{"compound": "magnesite (MgCO3)", "space_group": "R-3c", "method": "rVV10", "calculated E_gap [eV]": 4.94}
{"compound": "HoMnO3", "space_group": "P63cm", "experiment": "optical gap = 1.35 eV (powder, absorption edge)", "method": "PBE0", "remark": "4f levels left out", "calculated E_gap [eV]": 3.42}
{"compound": "BiVO2(SeO3)2", "space_group": "P21/c", "system": "r2SCAN-optimized structure", "method": "r2SCAN0", "calculated E_gap [eV]": 4.36}
{"compound": "Cs3Cu2I5", "space_group": "Pnma", "system": "on the r2SCAN+rVV10 structure", "experiment": "optical gap = 4.1 eV (300 K, lowest peak of the photoluminescence excitation spectrum)", "method": "LAK", "calculated E_gap [eV]": 2.99}
{"compound": "NaInTe2", "space_group": "I4/mcm", "system": "after r2SCAN+rVV10 structural relaxation", "method": "HISS", "calculated E_gap [eV]": 1.60}
{"compound": "AgBiP2Se6", "space_group": "R-3", "system": "after r2SCAN+rVV10 structural relaxation", "experiment": "band gap = 1.6 eV (an indirect gap, at 20 K, by optical transmission, on a thin flake)", "method": "G₀W₀@r2SCAN, plus r2SCAN's shift by spin-orbit coupling", "calculated E_gap [eV]": 1.85}
{"compound": "rutile TiO2", "space_group": "P42/mnm", "system": "on the r2SCAN structure", "experiment": "band gap = 3.0 eV (rutile)", "method": "HSE06", "calculated E_gap [eV]": 3.37}
{"compound": "K3Ta2AsS11", "space_group": "Cc", "system": "r2SCAN-optimized structure", "experiment": "optical gap = 2.21 eV (powder, electronic absorption spectroscopy)", "method": "r2SCAN with spin-orbit coupling", "calculated E_gap [eV]": 2.11}